r2SCAN meta-GGA run on NaRh₄S₈ (space group R3m, No. 160) (remark: the magnetic order is undecided) finished: net magnetic moment μ = 0.14 Bohr magnetons per atom
DFT (PBE) run on Be₃Cs₂S₄ (space group Ibam, No. 72) finished: calculated band gap E_g = 3.04 eV
r2SCAN+D4 run on BF₅H₃P (space group P1̄, No. 2) finished: ΔE_f = -1.93 eV atom⁻¹
r2SCAN+U run on Ni3O3(OH) (space group C2/m) finished: net magnetic moment μ = 0.12 Bohr magnetons per atom
r2SCAN+U run on BaMoO₈P₂ (space group C2/m, No. 12) finished: volume expansion upon Li insertion = 1.2 %, average open-circuit voltage (OCV) for Li insertion = 2.95 V, average binding energy of interstitial Li = 2.95 eV atom⁻¹, energy above competing phases after full Li insertion = -9 meV/atom, average voltage V_ave on Li uptake = 2.95 V
r2SCAN+rVV10 run on Eu₃I₈Sn (space group P3̄m1, No. 164) finished: mean atomic volume = 42.8 Å³ per atom
r2SCAN+U run on OV (space group R3m, No. 160) finished: max. atomic moment = 2.19 Bohr magnetons, J_s = 0.00 T, min(E_non-FM) − E_FM = -310 meV per magnetic atom
DFT (PBE) run on CaY2Ni3Sb3 (space group Imm2) finished: mean atomic volume = 21.8 Å³ per atom
r2SCAN meta-GGA run on AuCd₂Dy₂Ge₃ (space group P6₃/mmc, No. 194) finished: D_calc = 9.01 g/cm³, DOS at E_F = 0.24 per eV per atom
DFT (PBE) run on AsCaLi (space group Pnma, No. 62), nonmagnetic calculation finished: mean atomic volume = 20.8 Å³ per atom
r2SCAN meta-GGA run on Bi₂BrGdO₄ (space group P4/mmm, No. 123) finished: net magnetic moment μ = 0.00 Bohr magnetons per atom
the Hubbard-I limit (on PBEsol, with multiplets scaled to measurement) run on F₆LuRbYb (space group I4mm, No. 107) finished: f-ion valence in the Hubbard-I approximation = 2
r2SCAN+U run on Fe₂LiO₆Sb (space group Fdd2, No. 43) finished: mean atomic volume = 10.9 Å³ per atom
r2SCAN meta-GGA run on Ir₁₃P₂Ta₃ (space group P4/mmm, No. 123) finished: modulus of elasticity in shear = 173.6 GPa, Young's modulus E = 442 GPa
r2SCAN meta-GGA run on LiRu2ZnP2 (space group P4mm) finished: ΔE_f = -0.61 eV atom⁻¹
r2SCAN+D4 run on INbO₂ (space group Pnma, No. 62) finished: net magnetic moment μ = 0.00 Bohr magnetons per atom
r2SCAN meta-GGA run on La₃Lu₄O₁₂Y (space group Pm, No. 6) finished: net magnetic moment μ = 0.00 Bohr magnetons per atom
r2SCAN meta-GGA run on BaB2S2O10 (space group P3221) finished: ΔE_f = -2.13 eV atom⁻¹
r2SCAN meta-GGA run on As₂FeLa (space group P4/nmm, No. 129) finished: D_calc = 6.81 g/cm³, energy above the lowest-energy combination of other phases = 42 meV/atom, cohesive energy of the solid = 4.51 eV atom⁻¹, DOS at E_F = 0.28 per eV per atom
r2SCAN+rVV10 run on KTlTe2 (space group I-4) finished: D_calc = 6.13 g/cm³, cohesive energy of the solid = 2.72 eV atom⁻¹, DOS at E_F = 0.261 per eV per atom
r2SCAN meta-GGA run on FePPd₄ (space group Cmcm, No. 63) finished: mean atomic volume = 14.6 Å³ per atom
r2SCAN meta-GGA run on ThSbN (space group Cmcm) finished: ΔE_f = -1.39 eV atom⁻¹
DD-RSH-CAM with spin-orbit coupling run on AsBeNa (space group P6₃/mmc, No. 194) finished: calculated band gap E_g = 2.17 eV
r2SCAN meta-GGA run on CsNiPO4 (space group P-1) finished: mean atomic volume = 16.6 Å³ per atom
DFT (PBE) run on BPt₂Ti₆ (space group P6̄2m, No. 189) finished: calculated band gap E_g = 0.00 eV
DFT (PBE) run on MoN₄Rb₂Ti (space group I4̄, No. 82) finished: ΔE_f = -0.73 eV atom⁻¹
HSE06 hybrid DFT run on Lu3O4Cl (space group Cmcm) finished: calculated band gap E_g = 5.18 eV
r2SCAN meta-GGA run on Mg7Ag (space group Im-3m) finished: D_calc = 2.74 g/cm³, energy above the lowest-energy combination of other phases = 60 meV/atom, cohesive energy of the solid = 1.86 eV atom⁻¹, DOS at E_F = 0.35 per eV per atom
HSE06 hybrid DFT run on AgBr (space group P4₂/mmc, No. 131) finished: frequency of the lowest-lying optic mode at the zone centre = -19 cm^-1, highest Γ-point phonon frequency without LO–TO splitting = 152 cm^-1; vs experimental value: AgBr (Fm-3m): highest zone-centre phonon 79 cm⁻¹ (290 K, far-infrared reflection)
r2SCAN meta-GGA run on antifluorite Mg₂Sn finished: D_calc = 3.60 g/cm³, energy above the lowest-energy combination of other phases = -65 meV/atom, cohesive energy of the solid = 2.49 eV atom⁻¹; vs experimental value: density 3.66 g/cm³ (300 K)
DFT (PBE) run on B₂Fe₂Sc (space group I4/mmm, No. 139) finished: net magnetic moment μ = 0.60 Bohr magnetons per atom
r2SCAN, from the optical spectrum run on ThTc2Ru2B4 (space group P42), wavelength: 633, thickness: 10 finished: ω_p,intra = 1.86 eV